## cesium manganese iodide (CsMnI3) [No. 221]
GAM results
maximum local spin moment: 4.447 μ_B
expt.: CsMnI3 (P63/mmc): ordered moment = 3.7 μB (powder, for Mn, neutron diffraction)

## fergusonite lutetium niobate
MACE-MPA-0+D3(BJ) (machine-learned potential) results
volume per atom: 11.9 Å³ per atom

## USbAsO6, 2D slab, biaxially strained in plane by +3%
DFT (PBEsol) results
remark: doubtful
conduction band minimum below the vacuum level: 4.31 eV

## C6H6N2O2Te [No. 2]
AK13 results
conduction-band effective mass: 3.06 m₀

## La2Pd2Ag [No. 65], under biaxial strain of -1% in the (001) plane
CHGNet 0.3.0 (machine-learned potential) results
elastic strain energy: 0.994 meV per atom
mean in-plane normal stress in the tension-positive convention: -0.650 GPa

## ordered Sc0.6In0.4N [No. 71], under biaxial strain of +3% in the (100) plane
r2SCAN meta-GGA results
cell parameter a: 3.187 Å
unit-cell edge length b: 4.718 Å
lattice constant c: 16.56 Å
density ρ: 5.795 g/cm³
nearest-neighbor distance averaged over all atoms: 2.276 Å
distance from scandium to the closest atom in its first coordination shell: 2.231 Å

## TiMoAl6 [C2/m]
PET-OMat-S (machine-learned potential) results
volume per atom: 15.4 Å³ per atom

## FrMnBi [No. 129], using the FrMnSb cell parameters
DFT (PBEsol) results
nearest-neighbor distance averaged over all atoms: 3.088 Å
mean Bi-site bond distance (CN = 4): 2.781 Å